DFT results

We ran B1WC on tetragonal magnesium zinc tungsten phosphide (MgZn2WP4) in I-42m (remark: doubtful) and found that its calculated band gap is 0.16 eV.

When orthorhombic In2S2Se in Imm2 is calculated with r²SCAN, the calculated band gap is 0.66 eV.

When cubic Hf-Pd-Ag-Cd compound HfPdAgCd in F-43m is calculated with HSE06, the calculated band gap is 0.00 eV.

When rhombohedral EuOCl (europium oxychloride) in R-3m is calculated with HSE06 (remark: doubtful), the calculated band gap is 3.16 eV.

When tetragonal La-Ag compound La3Ag in P4/mmm (on the lattice of La3Cu) is calculated with LDA, the calculated band gap is 0.00 eV.

We ran DSH on monoclinic scandium gallium aluminum nitride (ScGaAl2N4) in Pm and found that its calculated band gap is 4.79 eV.

We ran HSE06 on rhombohedral cesium thallium fluoride (Cs3TlF4) in R3m (+1% biaxial strain in the (0001) plane) and found that its calculated band gap is 5.19 eV.

When BaZrCo2 in P4/mmm is calculated with HSE06, the calculated band gap is 0.00 eV.

We ran PBE0 on orthorhombic In4GaAsSb4 in Imm2 (at 1.5 GPa) and found that its calculated band gap is 0.90 eV.

When rhombohedral MgZn4SSe4 in R3m is calculated with r²SCAN, the calculated band gap is 2.03 eV.

We ran r²SCAN on L12 Ni3Sn (+1.6% uniaxial strain along [001], other dimensions held) and found that its calculated band gap is 0.00 eV. Measurements on unstrained Ni3Sn (P63/mmc) find a band gap of 0 eV (a metal, no gap).

We ran HSE06 on hexagonal Ca-Pd compound Ca5Pd in P-62m and found that its calculated band gap is 0.00 eV.

When orthorhombic SiO2 (silica) in C222_1 is calculated with HSE06, the calculated band gap is 7.51 eV. As measured, SiO2 (phase not stated) has a band gap of 9.0 eV (indirect).

We ran vdW-DF2 on MgGa2Se3Te in P1 (+0.75% uniaxial strain along [010]) and found that its calculated band gap is 1.00 eV.

When trigonal Ga5AlAs4N2 in P3m1 is calculated with HSE06, the calculated band gap is 0.00 eV.

We ran HSE12s on tetragonal Nb-V-Ru compound NbVRu2 in P4/mmm and found that its calculated band gap is 0.00 eV.